Computed values

* N5 Ti4 (I4/m), under +5.4% shear between [110] and [001]: LAK calculated E_gap 0.0 eV
* Sb3 Sn1 (R-3m), -1% [11-20] uniaxial strain: PBEsol mean density of states in a window of roughly ±0.2 eV centred on EF 0.374 states/eV per atom, strain-induced change in total energy 0.491 meV/atom, longitudinal stress in uniaxial tension (+) or compression (−) -0.590 GPa
* iron(III) bromide (R-3): r2SCAN+SOC (remark: not the ground state) largest local spin magnetic moment μ_spin 3.904 μB, largest magnitude of the atomic orbital moment μL 0.055 μB; vs measured: ordered moment = 4.9 μB (single crystal, for Fe, 4.8 K, single-crystal neutron diffraction)
* MoMnAs (F-43m): r2SCAN cell length a 5.609 Å, volumetric mass density 8.502 g/cm³, mean nearest-neighbor separation 2.429 Å
* Ba2Cd4InSi3 (P-4m2): HSE06 atomic volume 25 Å3/atom
* Ag1 F6 Tc1 (R-3): SevenNet-l3i5 (machine-learned potential) GH 2.42 GPa, Young's modulus (Voigt–Reuss–Hill average) 6.72 GPa, elastic stiffness coefficient c11 11.99 GPa, elastic stiffness coefficient c12 7.61 GPa, elastic stiffness coefficient c13 11.76 GPa, elastic stiffness coefficient c33 18.54 GPa
* Al1 Ga5 N6 (Pmm2): PBEsol GH 108.4 GPa, Young's modulus (Voigt–Reuss–Hill average) 273.3 GPa, Poisson's ratio (Voigt–Reuss–Hill average) 0.261, calculated Vickers hardness (empirical relation) 16.37 GPa, longitudinal sound velocity vl (polycrystalline) 7.683 km/s
* Ca1 K1 Nb2 O6 (Cmmm): HSE06 mean density of states in a window of roughly ±0.2 eV centred on EF 0.137 states/eV per atom
* Co1 Mn4 Nb1 (F-43m): r2SCAN (remark: doubtful) longitudinal sound velocity vl (polycrystalline) 5.880 km/s, polycrystalline shear wave velocity 3.170 km/s, Debye temperature derived from elastic moduli 448.5 K
* Mg1 O4 Ti1 Zn1 (Cm): WC (remark: doubtful) average electron effective mass 2.35 m_e
* 1T-ZrTe2 (P-3m1), +1.6% uniaxial strain along [1-100]: rSCAN mean density of states in a window of roughly ±0.2 eV centred on EF 0.224 states/eV per atom, mean Fermi velocity ⟨vF⟩ 3.754 10⁵ m/s
* Al5 Co1 Mn4 (P4/mmm): HLE17 mean density of states in a window of roughly ±0.2 eV centred on EF 0.569 states/eV per atom, spin polarization ratio near the Fermi energy -44.55 %, largest local spin magnetic moment μ_spin 3.294 μB
* CH7Ga3O (P-1), at 1.5 GPa: rVV10 atomic volume 13 Å3/atom
* InScN2 (P3m1): HSE06 volumetric mass density 5.580 g/cm³, mean nearest-neighbor separation 2.150 Å, cell length a 3.724 Å, length of lattice vector c 18.61 Å
* I6 Na2 Pd1 (R-3): PET-MAD-S 1.6+D3(BJ) (machine-learned potential) lowest optical phonon frequency at Γ (imaginary shown as negative) 40.34 1/cm
* strontium scandate (C2/m): rev-vdW-DF2 formation energy per atom -3.4 eV per atom
* Al2 Ga3 In1 N6 (C222), -3% (001) biaxial strain: LDA strain-induced change in total energy 17.46 meV/atom, direction-averaged in-plane stress σip (positive for tension) -8.444 GPa
* Ni12SnSi3 (P4/mmm): optB86b-vdW (remark: doubtful: it includes the strain energy of another functional's geometry) formation energy per atom -0.4 eV per atom
* cubic perovskite strontium ferrate(IV) (Pm-3m), +1% (111) biaxial strain: r2SCAN cell length a 3.853 Å, volumetric mass density 5.560 g/cm³, mean nearest-neighbor separation 2.083 Å, min. Fe–1NN distance 1.926 Å, largest Fe–ligand distance in the first coordination shell 1.926 Å, εzz (z normal to the (111) plane) -0.544 %; vs measured: unstrained SrFeO3 (perovskite, Pm-3m): a = 3.85 Å, density = 5.488 g/cm³ (from unit-cell volume)
* Ba3 O1 Sc1 (Pm-3m): PBEsol lowest optical phonon frequency at Γ (imaginary shown as negative) 58.29 1/cm
* ordered Zr0.2Ti0.8Se2 (P-3m1), under 2 GPa pressure: rVV10 atomic volume 22 Å3/atom
* ordered W0.5Mo0.5AsBr (P3m1), -1% (0001) biaxial strain: r2SCAN+D3(BJ) atomic volume 20 Å3/atom
* CuIn4 (Im-3m): PET-OMat-S (machine-learned potential) (remark: without LO-TO splitting) highest phonon wavenumber at q = 0 (without LO–TO splitting) 176 1/cm
* Al2 Ca1 P2 (R-3m): HSE06 calculated E_gap 0.8 eV